revTPSS predicts that Heusler LuCu<sub>2</sub>In in Fm-3m has a density of states within about 0.2 eV of the Fermi level of 0.325 states/eV per atom and a mean Fermi velocity of 7.230 10⁵ m/s. LDA (VWN) predicts that CdPbO2 in P4mm has a mean electron effective mass of 0.68 m_e. PET-MAD-S 1.6 (machine-learned potential) predicts that ordered Sc<sub>0.5</sub>Ga<sub>0.5</sub>N in C2/m has a volume of 10.4 Å³/atom. GGA-PBE gives rocksalt barium sulfide in Fm-3m a Poisson's ratio (Hill average) of 0.250, a longitudinal speed of sound in a polycrystal of 4.223 km/s, a transverse speed of sound in a polycrystal of 2.438 km/s and an elastic Debye temperature of 249.6 K. GFN1-xTB (tight binding) predicts that GeSi<sub>2</sub>N<sub>4</sub> in P2<sub>1</sub>/m (+1.6% biaxial strain in the (001) plane, other dimensions held) has an energy relative to the unstrained cell of 7.192 meV/atom and a mean in-plane stress, positive in tension of 5.916 GPa. GGA-PBEsol predicts that Mn<sub>3</sub>CuF<sub>8</sub> in P-42m has a net magnetic moment of 0.35 μB/atom. HSE06@PBE predicts that ordered InSe<sub>0.5</sub>S<sub>0.5</sub> in P-6m2 has a calculated band gap of 1.20 eV. r²SCAN predicts that ordered Sc<sub>0.4</sub>In<sub>0.4</sub>Al<sub>0.2</sub>N in C2/m (-0.75% uniaxial strain along [010]) (remark: doubtful) has a hole mass (harmonic mean over directions) of 0.732 m_e. GGA-PBE predicts that hcp Au in P63/mmc has a lowest optical phonon at the zone centre (negative if imaginary) of 36.84 cm⁻¹. PET-MAD-S 1.6 (machine-learned potential) gives InAlO<sub>3</sub> in P6<sub>3</sub>/mmc an elastic constant C44 of 125.2 GPa, a Poisson's ratio (Hill average) of 0.290, a longitudinal speed of sound in a polycrystal of 7.603 km/s, a transverse speed of sound in a polycrystal of 4.133 km/s and an elastic Debye temperature of 619.8 K. r²SCAN gives MnFeCoNi<sub>5</sub> in Pmm2 a calculated band gap of 0.00 eV. MACE-MPA-0 (machine-learned potential) gives BiAlO<sub>3</sub> in R3m (-2.4% biaxial strain in the (0001) plane) an energy relative to the unstrained cell of 15.75 meV/atom and a mean in-plane stress, positive in tension of -9.455 GPa. GGA-PBEsol predicts that Ni<sub>3</sub>Cu<sub>3</sub>Sn<sub>2</sub> in Amm2 (+1.5% biaxial strain in the (001) plane) has a lattice constant a of 4.310 Å, a lattice constant b of 5.436 Å, a lattice constant c of 9.052 Å, a density of 9.461 g/cm³, a mean distance to the nearest neighbour of 2.543 Å and a shortest distance from Sn to its first shell of neighbours of 2.623 Å. GW (G0W0@PBE) predicts that LaLiH<sub>2</sub>F<sub>2</sub> in R3m has a calculated smallest direct gap of 4.575 eV. GGA-PBEsol predicts that FePt3 in P4/mmm (+0.8% uniaxial strain along [001]) has a calculated band gap of 0.00 eV. GGA-PBE gives TiCuSb in P6<sub>3</sub>/mmc (on the lattice of TiCuBi) (remark: doubtful) a density of states within about 0.2 eV of the Fermi level of 1.321 states/eV per atom, a largest spin moment on one atom of 0.001 μB and a spin polarisation near the Fermi level of 16.32 %. PET-MAD-S 1.6 (machine-learned potential) predicts that Si2GeSn in P-4m2 (-1% biaxial strain in the (001) plane) has a lowest optical phonon at the zone centre (negative if imaginary) of 84.72 cm⁻¹. SCAN predicts that cubic rubidium lead bromide (at 4 GPa) has a volume of 35.9 Å³/atom. Experimentally, RbBr (NaCl structure, Fm-3m) has an electronic permittivity of 2.33 (square of refractive index) and a refractive index of 1.5528 (at 589 nm, 298 K). GGA-PBEsol gives rubidium bromide (RbBr) in Pm-3m a mean electronic relative permittivity of 2.998, a long-wavelength refractive index (mean over directions) of 1.731 and a birefringence (extraordinary less ordinary index) of 0.000. GGA-PBEsol predicts that ordered Sn<sub>0.5</sub>Si<sub>0.5</sub>O<sub>2</sub> in F-43m (at 1.5 GPa) has a lattice constant a of 8.096 Å, a density of 2.638 g/cm³ and a mean distance to the nearest neighbour of 1.657 Å. GGA-PBE predicts that Pb<sub>2</sub>MgMoO<sub>6</sub> in I4/m (remark: doubtful) has a hole mass (harmonic mean over directions) of 0.752 m_e. PET-MAD-S 1.6 (machine-learned potential) gives ordered Ge<sub>0.3</sub>Si<sub>0.7</sub> in Imm2 (+1.6% biaxial strain in the (001) plane) a volume of 21.3 Å³/atom. GGA-PBEsol predicts that hexagonal close-packed strontium has a mean Fermi velocity of 2.452 10⁵ m/s, a Drude plasma energy (mean over directions) of 2.075 eV, a Drude plasma energy (in the basal plane) of 1.927 eV, a Drude plasma energy (along c) of 2.344 eV, a resistivity times mean free path, ρλ (mean over directions) of 31.68 10⁻¹⁶ Ω m² and a resistivity times mean free path, ρλ (in the basal plane) of 43.70 10⁻¹⁶ Ω m². GGA-PBE predicts that a sheet of ordered Ga<sub>0.5</sub>Al<sub>0.5</sub>Te has a calculated smallest direct gap of 2.275 eV. GGA-PBE gives Cd4ZnTe5 in Imm2 (-1% biaxial strain in the (001) plane) an energy relative to the unstrained cell of 1.020 meV/atom and a mean in-plane stress, positive in tension of -0.435 GPa. GGA-PBE predicts that fluorite-type CoSi2 in Fm-3m has a lowest optical phonon at the zone centre (negative if imaginary) of 324.4 cm⁻¹. Stillinger-Weber (force field) gives a sheet of tungsten disulfide (WS<sub>2</sub>) (-0.8% biaxial strain in its plane) (remark: without LO-TO splitting) a highest zone-center phonon frequency of 486 cm-1. GGA-PBEsol predicts that ScNbC<sub>2</sub> in R-3m (-0.5% biaxial strain in the (0001) plane) has a volume of 11.4 Å³/atom. GGA-PBEsol gives ordered In<sub>0.25</sub>Ga<sub>0.25</sub>Al<sub>0.5</sub>P in P3m1 (-1.5% biaxial strain in the (0001) plane) (remark: without LO-TO splitting) a highest zone-center phonon frequency of 448 cm-1. r²SCAN predicts that RbAgO in I4/mmm has a mean electron effective mass of 0.57 m_e. Measurements on BeF2 (P3121) find a volume of 11.21 Å³/atom (100 K, diffraction). GGA-PBEsol gives α-quartz beryllium fluoride a volume of 11.3 Å³/atom. GGA-PBE predicts that LaScAl<sub>2</sub>O<sub>6</sub> in P4/mmm has a volume of 10.4 Å³/atom.